compound, symmetry, case, theory, remark, result, experiment
nitrogen (N), No. 194, at 1 GPa, DD-PBE0, -, calculated smallest direct gap 13.81 eV, "N2 (Pa-3): optical gap = 8.5 eV (film, 6 K, VUV absorption)"
Y2CoSn3, Cm, -, r2SCAN+rVV10, -, formation energy -0.54 eV per atom, -
yttrium orthovanadate (YVO4), No. 141, -, DFT (PBEsol), -, elastic constant C44 45.87 GPa; highest zone-centre vibration of the computed cell 899.4 cm⁻¹; Poisson's ratio (Hill average) 0.337; longitudinal speed of sound in a polycrystal 6.925 km/s; transverse speed of sound in a polycrystal 3.437 km/s; elastic Debye temperature 486.6 K, "C44 = 48.2 GPa (zircon, 300 K, ultrasonic); YVO4 (I41/amd): Poisson's ratio = 0.33 (single crystal, Nd-doped)"
francium gold copper selenide (FrAu2CuSe2), No. 12, -1% uniaxial strain along [010], DSH, -, calculated smallest direct gap 3.368 eV, -
TeOF2, Pca21, -, rVV10, -, calculated smallest direct gap 3.059 eV, -
La-Ir-Al compound LaIr2Al3, No. 191, -, r2SCAN meta-GGA, -, "density of states within about 0.2 eV of the Fermi level 0.522 states/eV per atom; Drude plasma energy (mean over directions) 4.920 eV; Drude plasma energy (in the basal plane) 3.136 eV; Drude plasma energy (along c) 7.277 eV; resistivity times mean free path, ρλ (mean over directions) 15.17 10⁻¹⁶ Ω m²; resistivity times mean free path, ρλ (in the basal plane) 31.41 10⁻¹⁶ Ω m²", -
VO2, Fm-3m, -, DFT-LDA, -, density of states within about 0.2 eV of the Fermi level 0.686 states/eV per atom; mean Fermi velocity 1.442 10⁵ m/s; spin polarisation near the Fermi level 99.99 %; largest spin moment on one atom 0.999 μB, -
gold scandium telluride (AuScTe2), No. 122, -, HSE06 hybrid DFT, -, calculated smallest direct gap 2.055 eV; hole mass (harmonic mean over directions) 1.124 m_e, -
CaZn3S2Se2, R3m, -, DFT (PBEsol), without LO-TO splitting, highest zone-center phonon 331 cm⁻¹, -
cesium tin aluminum fluoride (CsSnAlF6), No. 1, -, PET-MAD-S 1.6+D3(BJ) (machine-learned potential), -, volume 17.1 Å³ per atom, -
Y5Te, P4/mmm, -, PET-OMat-S (machine-learned potential), -, bulk modulus 42 GPa, -
BeZn2Se2Te, P3m1, -, DFT (PBEsol), -, volume 22.2 Å³ per atom, -
ordered Cd0.5Hg0.5Te, No. 160, -, r2SCAN meta-GGA, -, volume 35.4 Å³ per atom, -
Ag2HgGeSe2Te2, Fmm2, +3% uniaxial strain along [100], PET-MAD-S 1.6 (machine-learned potential), -, volume 29.7 Å³ per atom, -
Co-Ni-Ag compound CoNiAg, No. 107, -, r2SCAN meta-GGA, without LO-TO splitting, highest zone-center phonon 258 cm⁻¹, -
lithium gold antimonide (LiAuSb2), No. 12, -, r2SCAN meta-GGA, -, density 8.354 g/cm³; mean distance to the nearest neighbour 2.787 Å; lattice constant a 7.476 Å; lattice constant b 4.319 Å; lattice constant c 5.509 Å; β of the conventional cell 90.08 °, -
Kr, Pm-3n, at 1.5 GPa, HSE06+D3, -, calculated band gap 8.43 eV, "Kr (solid, Fm-3m) at ambient pressure: band gap = 11.6 eV (single crystal)"
Ba2LaSbO6, No. 225, -, r2SCAN+D3(BJ), -, formation energy -2.91 eV per atom, -
rock salt indium arsenide, -, -3% uniaxial strain along [110], PET-MAD-S 1.6 (machine-learned potential), without LO-TO splitting, highest zone-center phonon 125 cm⁻¹, unstrained InAs (F-43m): highest zone-centre phonon = 216.3 cm⁻¹ (Raman line scan)
InGeTe, No. 166, -, rVV10, -, formation energy -0.17 eV per atom, -
ordered In0.75Ga0.25P0.25Sb0.75, No. 160, at 1 GPa, OFR2, -, calculated band gap 0.00 eV, -
magnesium silicon phosphide (MgSiP2), No. 8, -, r2SCAN+rVV10, -, formation energy -0.45 eV per atom, -
KGaSiSeS3, P1, -, AM05, doubtful, hole mass (harmonic mean over directions) 1.629 m_e, -
ordered RbAuSe0.5S0.5, No. 38, -, optB88-vdW, -, energy of mixing from RbAuS and RbAuSe in the Cmcm structure 2.389 meV/atom, -